First-principles data

HfSiO4 (space group I41/amd) by DFT-LDA (remark: doubtful: it includes the strain energy of another functional's geometry) → enthalpy of formation -3.64 eV/atom; vs expt.: formation enthalpy -2050.6 kJ/mol (hafnon (zircon structure), 298 K, drop solution calorimetry)
Mg₃Ir₂PtIn₃ (space group No. 189) by r²SCAN+SOC (remark: doubtful: it includes the strain energy of another functional's geometry) → enthalpy of formation -0.40 eV/atom
FeCo₂Ge₂ (space group No. 51) by OFR2 (remark: doubtful: it includes the strain energy of another functional's geometry) → enthalpy of formation -0.17 eV/atom
ScTi₇As₈ (space group No. 8) by PET-MAD-S 1.6 (machine-learned potential) → enthalpy of formation -1.12 eV/atom
Ag2CdSiS2Se2 (space group Fmm2) by optPBE-vdW (remark: doubtful: it includes the strain energy of another functional's geometry) → enthalpy of formation -0.42 eV/atom
Cd₃Zn₂SeTe₄ (space group No. 160) by hybrid DFT (HSE06) → enthalpy of formation -0.62 eV/atom
RhSb₃Se₄S₄ (space group No. 12) by r²SCAN+D3(BJ) → enthalpy of formation -0.32 eV/atom
Cd₂HgSSe₂ (space group No. 119) by SCAN (remark: doubtful: it includes the strain energy of another functional's geometry) → enthalpy of formation -0.54 eV/atom
Ti₄SiC₂S (space group No. 187) by PET-OMAD-S (machine-learned potential) → enthalpy of formation -1.14 eV/atom
Ti₃Pt₅ (space group No. 123) by r²SCAN+SOC (remark: doubtful: it includes the strain energy of another functional's geometry) → enthalpy of formation -0.95 eV/atom
SrHfO₃ (space group No. 46) by DFT (PBEsol) → enthalpy of formation -3.34 eV/atom; vs expt.: SrHfO3 (Pnma): formation enthalpy -1784 kJ/mol (298 K, Kubaschewski's thermochemical tables)
NaGaSe2 (space group I-42d) by DFT (PBEsol) → enthalpy of formation -0.83 eV/atom
Ag₈Cu (space group No. 12) by vdW-DF3-opt2 (remark: doubtful: it includes the strain energy of another functional's geometry) → enthalpy of formation 0.03 eV/atom
Ti₂V₆C₄As₃P (space group No. 8) by DFT (PBEsol) → enthalpy of formation -0.77 eV/atom
NaLaSe₂ (space group No. 166) by MACE-MPA-0 (machine-learned potential) → enthalpy of formation -1.77 eV/atom
BaIrO₃ (space group No. 15) by DFT (PBEsol) → enthalpy of formation -1.68 eV/atom